Simulation summary

We ran r2SCAN+rVV10 on the (40-1) surface of Ag2PbHgSe2S2 [C2] (remark: perhaps lowered by a distortion) and found that its γ_surf is 0.42 J/m2.
When C₆ON₄(111̄) [No. 14] is calculated with r2SCAN+rVV10, the γ_surf is 0.16 J/m2.
When Hf₂MgN₃ [No. 62] is calculated with r2SCAN, the specific surface energy of the easiest face in its most favourable termination is 1.54 J/m2 and the WF of the most easily formed facet in its most stable termination is 2.05 eV.
We ran r2SCAN+U on Mo₂CaO₄ [No. 227] and found that its formation energy per atom is -2.35 eV atom⁻¹.
When Pa₃LiO₈ [No. 221] is calculated with r2SCAN, the formation energy per atom is -3.70 eV atom⁻¹.
We ran r2SCAN on Y3ZrN4 [C2/m] and found that its formation energy per atom is -1.97 eV atom⁻¹.
When Al₈Mn₄Y [No. 139] is calculated with r2SCAN, the formation energy per atom is -0.37 eV atom⁻¹.
We ran r2SCAN on Mn₄SiP [No. 62] and found that its site magnetic moment (max.) is 3.20 μB, its magnetization is 1.73 T, its spin polarization ratio at the Fermi energy (absolute value) is 63 % and its ferromagnetic stabilization energy relative to the lowest competing magnetic order is 23 meV per magnetic atom.
We ran r2SCAN on RuZnO₄ [No. 65] and found that its calculated density is 6.04 g/cm³, its cohesive energy is 4.28 eV atom⁻¹ and its DOS at the Fermi level is 0.137 per eV per atom.
We ran TASK on Y₃Si₆N₁₁ [No. 100] and found that its theoretical difference between the minimum direct gap and the fundamental gap with the TASK functional is 0.11 eV.
We ran rev-vdW-DF2 on Nb₃Se₂ [No. 164] and found that its formation energy per atom is -0.37 eV atom⁻¹.
When a Fe_Al center in AlInCu₂Te₄ [No. 82] is calculated with r2SCAN+rVV10, against HSE06's band edges, the E_A − E_V is 0.67 eV and the depth ΔE of the deepest defect level from the closer of E_c and E_v is 0.67 eV.
When interstitial Cu in γ-Y2Si2O7 [P21/c] is calculated with the study of a defect (r2SCAN, against HSE06's band edges), the ΔE_f of the defect at midgap under optimal growth conditions for its formation is 2.45 eV and the ΔE_f of the interstitial (E_F at mid-gap, μ of the pure element) is 2.45 eV.
We ran r2SCAN on BeOsMo [No. 46] and found that its formation energy per atom is -0.24 eV atom⁻¹.
When the (001) surface of SrHfO3 [Pnma] is calculated with r2SCAN, the γ_surf is 1.43 J/m2.
In experiments on Rb2CeO3 (high-temperature, α-NaFeO2 type, R-3m), the density is 4.94 g/cm³ (powder). When Rb2CeO3 [C2/m] is calculated with r2SCAN, the calculated density is 5.18 g/cm³, the signed distance to the hull of all other phases (positive above) is -80 meV atom⁻¹ and the cohesive energy is 4.90 eV atom⁻¹.
We ran r2SCAN on Er3HfN4 [Cmmm] and found that its B_0 is 210 GPa.
When TaPa₁₅N₁₆ [No. 229] (no spin) is calculated with r2SCAN, the theoretical band-gap energy is 0.00 eV.
We ran HSE06 on AgTbSe₂ [No. 109] (remark: 4f moments left out) and found that its net magnetization is 0.00 Bohr magnetons per atom.
When In₈Cu₇GeTe₁₆ [No. 82] (no spin) is calculated with HSEsol, the calculated density is 5.93 g/cm³.
When Mo₄Lu₂O₁₅ [No. 14] is calculated with r2SCAN+U, the mean atomic volume is 15.4 Å³/atom.
When MnW₂VB₄(001) [No. 25] (slab: large) is calculated with r2SCAN, the H adsorption energy (r2SCAN) is -0.07 eV, the N adsorption energy (r2SCAN) is -1.06 eV and the r²SCAN adsorption energy difference ΔE_H* − ΔE_N* is 0.988 eV.
We ran HSE06 on Ca₁₁Si₉As₁₆ [No. 1] and found that its net magnetization is 0.00 Bohr magnetons per atom.
When a neutral V_Sn center in ilmenite-type zinc metastannate [No. 148] is calculated with r2SCAN, the change in total cell magnetization due to one vacancy is 0.00 μB.
When BeRu₃V₂(101̄2) [No. 164] is calculated with r2SCAN, the γ_surf is 3.05 J/m2.
We ran r2SCAN on zinc orthoarsenite [No. 55] and found that its B_0 is 54 GPa.
We ran r2SCAN+rVV10 on Y2OsC2 [Pnma] and found that its B_0 is 143 GPa.
When SrZrO3 (Pnma) is measured, the volume is 13.79 Å³/atom (diffraction). We ran PBEsol on strontium zirconate [No. 62] and found that its mean atomic volume is 13.7 Å³/atom.
When Cu₅CoSc₆ [No. 71] is calculated with r2SCAN, the B_0 is 95 GPa.
We ran r2SCAN+U on calcite-type vanadium borate(101̄4) and found that its H₂O adsorption energy at a metal or metalloid cation site is -1.27 eV, its NH₃ adsorption energy at a metal or metalloid cation site is -1.45 eV and its relative energy of adsorption ΔE_ad(H₂O) − ΔE_ad(NH₃) at a surface metal or metalloid ion is 0.18 eV.
We ran r2SCAN (on a learned potential's structures, which DFT didn't relax again where its forces were small, with any size correction from that potential's own relaxations) on MgTb₂BaO₅ [No. 62] (ion: H, by: interstitial, directions: 1) and found that its diffusion barrier of interstitial hydrogen along the most favourable path is 0.313 eV.
When TiThSi₃ [No. 194] is calculated with r2SCAN, the modulus of rigidity (G) is 83 GPa and the elastic modulus (E) is 204 GPa.